First-principles data

| Compound | Space group | Case | Functional | Remark | Result | measured |
|---|---|---|---|---|---|---|
| Bi2RuTiO6 | R-3, no. 148 | - | PET-OMat-S (machine-learned potential) | - | shear modulus (Hill average) 57.85 GPa; Young's modulus (Hill average) 151.7 GPa; Poisson's ratio (Hill average) 0.311; longitudinal speed of sound in a polycrystal 4.863 km/s; transverse speed of sound in a polycrystal 2.547 km/s; elastic Debye temperature 367.0 K | - |
| KPrH2 | P-3m1, no. 164 | - | PBEsol | - | magnetic moment 0.64 μB per atom | - |
| IrCo2Al | Immm, no. 71 | - | LDA | doubtful: the average over energy may be far from the value at the Fermi level itself, and can even change the other way | density of states within about 0.2 eV of the Fermi level 1.106 states/eV per atom | - |
| AlB3Sb4 | Pmm2, no. 25 | under 1 GPa pressure | HSE06+D3(BJ) | - | theoretical band gap 0.00 eV | - |
| BiGaSe2Te | Cm, no. 8 | - | rev-vdW-DF2 | - | volume 30.1 Å³ per atom | - |
| Ta2O5 (tantalum pentoxide) | Pmmn, no. 59 | [001] axis strained uniaxially by +3% | PBEsol | - | hole mass (harmonic mean over directions) 2.341 m_e; energy relative to the unstrained cell 11.16 meV/atom; uniaxial stress, positive in tension 7.700 GPa | - |
| CdHgI4 | P-4m2 | - | PBE+D3(BJ) | - | hole mass (harmonic mean over directions) 0.562 m_e; shear modulus (Hill average) 5.54 GPa; Young's modulus (Hill average) 14.65 GPa; elastic constant C11 30.22 GPa; elastic constant C12 4.60 GPa | - |
| In2GaS3 | Immm, no. 71 | -0.75% (001) biaxial strain | PET-OMat-S (machine-learned potential) | - | volume 21.8 Å³ per atom | - |
| PtNiSi2 | Pm, no. 6 | +3% shear deformation between [100] and [010] | PBEsol | - | density of states within about 0.4 eV of the Fermi level 0.237 states/eV per atom; energy relative to the unstrained cell 3.859 meV/atom; shear stress 3.204 GPa | - |
| La2ScAlO6 | P4/mmm, no. 123 | - | PBE | - | theoretical smallest direct gap 2.927 eV | - |
| SnSe | - | sheet | LDA | - | ionization energy 4.77 eV | - |
| InGaO3 | R3c, no. 161 | +1.6% (11-20) biaxial strain | PBEsol | - | energy relative to the unstrained cell 4.357 meV/atom; mean in-plane stress, positive in tension 4.125 GPa | - |
| Cu2AlGaO4 | P-3m1, no. 164 | - | PBE+U | - | volume 10.9 Å³ per atom | - |
| NbSiC2 | P3m1, no. 156 | - | r²SCAN | - | density of states within about 0.4 eV of the Fermi level 0.333 states/eV per atom | - |
| Zn2SnSiO6 | R3, no. 146 | - | rigid-ion Morse (force field) | - | shear modulus (Hill average) 67.81 GPa; Young's modulus (Hill average) 178.1 GPa; elastic constant C11 325.7 GPa; elastic constant C12 140.6 GPa; elastic constant C13 67.87 GPa; elastic constant C33 255.9 GPa | - |
| A15 V3Sb | Pm-3n, no. 223 | - | MS2 | doubtful | density of states within about 0.2 eV of the Fermi level 0.443 states/eV per atom | - |
| Li2HfWO6 | C2 | - | PBE | doubtful | electron effective mass 3.04 electron masses | - |
| Zr3VN | Cmcm, no. 63 | - | PBEsol | - | magnetic moment 0.44 μB per atom | - |
| Heusler LiAg2In | Fm-3m | - | PBEsol | - | density of states within about 0.2 eV of the Fermi level 0.270 states/eV per atom; mean Fermi velocity 12.64 10⁵ m/s; shear modulus (Hill average) 20.55 GPa; Young's modulus (Hill average) 56.53 GPa; elastic constant C11 82.95 GPa; elastic constant C12 71.88 GPa | - |
| Ga2Se3 (gallium(III) selenide) | P6_122, no. 178 | under 6 GPa pressure | PBEsol | - | lattice constant a 6.464 Å; lattice constant c 17.91 Å; density 5.787 g/cm³; mean distance to the nearest neighbour 2.352 Å; shortest distance from Se to its first shell of neighbours 2.332 Å; longest distance from Se to its first shell of neighbours 2.460 Å | - |
| Sr5Al9 | R-3m, no. 166 | -2% (0001) biaxial strain | vdW-DF2 | - | density of states within about 0.4 eV of the Fermi level 0.459 states/eV per atom | - |
| Sn2Ge2Se3Te | Pm, no. 6 | [010] axis strained uniaxially by +0.8% | HSE06@PBE | - | theoretical smallest direct gap 0.911 eV | - |
| La4N3F3 | P2/m, no. 10 | - | LDA | - | electron effective mass 0.57 electron masses | - |
| BaCd2Sb2 | Cmc2_1, no. 36 | - | PBE+D3 | - | theoretical band gap 0.00 eV | - |
| CaCo2Se4 | Fd-3m, no. 227 | - | PBEsol | - | bulk modulus 81 GPa | - |
| TaNbCN | Pmm2 | +1% uniaxial strain along [010] | PBE | - | longest distance from N to its first shell of neighbours 2.277 Å; mean transverse strain -0.152 % | - |
| Mo6O | P-31m, no. 162 | - | CHGNet 0.3.0 (machine-learned potential) | - | volume 15.4 Å³ per atom | - |
| NaCl-type strontium telluride | - | +1.6% (001) biaxial strain | PBEsol+SOC | - | hole mass (harmonic mean over directions) 0.296 m_e | - |
| D023 ZrAl3 | I4/mmm | - | PBEsol | - | formation energy -0.51 eV per atom | formation enthalpy = -196 kJ/mol, or -0.5079 eV/atom (Knudsen effusion) |
| Sr3SSe2 | P-6m2, no. 187 | - | PBE | - | volume 30.3 Å³ per atom | - |
| ordered AlTe0.5Se0.5 | R3m, no. 160 | - | PBE+D3(BJ) | doubtful | electron effective mass 0.39 electron masses | - |
| PbSeO3 (lead selenite) | - | 2D slab, -0.75% equibiaxial in-plane strain | GLLB-SC | - | theoretical band gap 6.23 eV | - |